Simulation summary

| compound | symmetry | system | functional | remark | result | observed |
|---|---|---|---|---|---|---|
| orthorhombic MgCd2S3 | Imm2 | - | PET-OMAD-S (machine-learned potential) | - | average volume per atom 24.0 Å³ per atom | - |
| trigonal TlInN2 | P3m1 | neutral thallium-on-indium antisite defect (site 2 of 2), 32-atom simulation cell | B3LYP | - | calculated max. energy gap near EF 0.650 eV; calculated energy of the lowest unoccupied state relative to the highest occupied state 0.650 eV | - |
| cubic KI(110) surface | Pm-3m | 9.2-Å-thick slab | PBEsol+D3 | - | calculated band gap Eg 2.86 eV | bulk KI (B1 (NaCl-type), Fm-3m): band gap 6.2 eV |
| rhombohedral TiMo3Al3 | R3 | substitutional zirconium on the titanium site, 1 in every 5 substituted | LDA | - | energy of substitution 0.56 eV | - |
| tetragonal LaPd2Sb2(100) surface | P4/nmm | 4.6-Å-thick slab | r²SCAN | - | specific surface energy 0.70 J/m² | - |
| trigonal MgZnSSe | P3m1 | neutral selenium vacancy (next to 1 Mg and 3 Zn), 48-atom simulation cell | r²SCAN | - | calculated max. energy gap near EF 1.608 eV; calculated energy of the lowest unoccupied state relative to the highest occupied state 1.608 eV | - |
| rhombohedral NiClBr | R3m | freestanding sheet, 2-layer | LDA+U | - | largest local magnetic moment (spin contribution) 1.659 Bohr magnetons | - |
| β-tin-type InSb | I-4m2 | substitutional mercury on the indium site, 6.25% Hg doping, -1% biaxial strain in the (001) plane | PBEsol | - | unit cell dimension a 5.750 Å; unit-cell edge length c 3.202 Å; average of the 6 shortest interatomic distances from the doping site 3.020 Å; change in average atomic volume 0.320 % | - |
| tetragonal SrCa2AsBr3 | P4/mmm | - | PBEsol | doubtful | static dielectric constant 12.3 | - |
| hexagonal ordered Hf0.5Zr0.5N(11-20) surface | P-6m2 | 4.8-Å-thick slab | WC | - | electron work function 3.14 eV | - |
| rutile (TiO2) | - | (100) facet, 11.6-Å-thick slab | PBE | - | valence band maximum below the vacuum level 7.61 eV | TiO2 (P42/mnm): ionisation energy 8.2 eV ((110) face) |
| orthorhombic ordered GeS0.5Se0.5 | Pmc21 | freestanding sheet, 4-layer | SCAN | doubtful | conduction band minimum below the vacuum level 3.98 eV | - |
| orthorhombic Li2Ga | Cmcm | neutral gallium-on-lithium antisite defect (8-fold site), 36-atom simulation cell | r²SCAN | - | average outward relaxation of the first-neighbor shell around the defect -0.010 Å; maximum host-atom displacement Δr_max 0.070 Å | - |
| trigonal ordered Sn0.5Si0.5C | P3m1 | - | r²SCAN | - | calculated max. energy gap near EF 1.044 eV; calculated energy of the lowest unoccupied state relative to the highest occupied state 1.044 eV | - |
| triclinic MgCd2ZnTe3Se | P1 | - | PBEsol | - | average volume per atom 30.6 Å³ per atom | - |
| HfZr2CN2 | Immm | (010) surface, 9.2 Å film | PBE | - | electron work function 2.49 eV | - |
| P | - | freestanding sheet | revTPSS | - | valence band maximum below the vacuum level 6.27 eV | - |
| sphalerite ZnTe(110) surface | - | 13.1-Å-thick slab | PBE | - | calculated Eg^dir 1.531 eV | bulk ZnTe (F-43m): band gap 2.26 eV (bulk) |
| Heusler Co2MnGa | Fm-3m | neutral Mn-on-Ga antisite, 32-atom cell | PBE | - | density of states within about 0.4 eV of the Fermi energy 0.643 states/eV per atom; spin polarization P close to the Fermi level 61.81 %; net spin magnetisation per cell 36.25 Bohr magnetons; largest local magnetic moment (spin contribution) 2.803 Bohr magnetons | - |
| monoclinic ordered Si0.5Ge0.5 | Pm | neutral germanium vacancy (site 3 of 4), 32-atom host supercell, Ge-rich regime | PBEsol | doubtful | formation energy E_f 2.70 eV | - |
| cubic Mo6IrPt | Pm-3 | substitutional nickel on the platinum site, 1 in every 4 substituted | PBE | doubtful: the average over energy may be far from the value at the Fermi level itself, and can even change the other way | density of states within about 0.4 eV of the Fermi energy 1.097 states/eV per atom | - |
| theta-TaN | P-6m2 | Hf substituting for Ta, 1 in 18 | SevenNet-0 (machine-learned potential) | - | energy of substitution -0.96 eV | - |
| orthorhombic CaBi2(001) surface | Cmcm | 4.5-Å-thick slab | optB88-vdW | - | electron work function 3.82 eV | - |
| orthorhombic WMo2(010) surface | Fmmm | 11.1-Å-thick slab | r²SCAN | - | density of states within about 0.2 eV of the Fermi energy 0.695 states/eV per atom | - |
| NaCl-type GdN(001) surface | - | 5.0-Å-thick slab | PBE | - | average nearest-neighbor distance 2.266 Å; film thickness measured between the outermost atomic centers 2.379 Å; minimum distance between any two atoms 2.266 Å | - |
| rock salt InN | - | - | r²SCAN | - | GH 110.0 GPa; Hill Young's modulus EH 275.7 GPa; c11 294.2 GPa; c12 132.3 GPa; c44 135.1 GPa; Poisson's ratio (Voigt–Reuss–Hill average) 0.253 | - |
| rhombohedral Al4P2AsSb | R3m | - | PBEsol | - | formation enthalpy -0.37 eV/atom | - |
| trigonal TiAsI | P3m1 | freestanding sheet, 1L nanosheet | LDA | - | energy of cleavage 0.32 J/m² | - |
| antifluorite K2PtCl6 | Fm-3m | (111) surface, 17.3 Å film | LDA | - | valence band maximum below the vacuum level 6.57 eV | - |
| BiSb3Se3Te3 | - | neutral Se-on-Te antisite (site 3 of 3) in a sheet, 20-atom cell | r2SCAN+D4 | doubtful | valence band maximum below the vacuum level 5.18 eV | - |
| TaCl2I2 | Immm | neutral Cu interstitial, 30-atom cell | r2SCAN+D3(BJ) | - | maximum host-atom displacement Δr_max 0.164 Å | - |
| Ta2W2C3N | Fmm2 | - | WC | - | excess enthalpy over a mechanical mixture of Pmm2 TaWN2 and Pmm2 TaWC2 -129.8 meV per atom | - |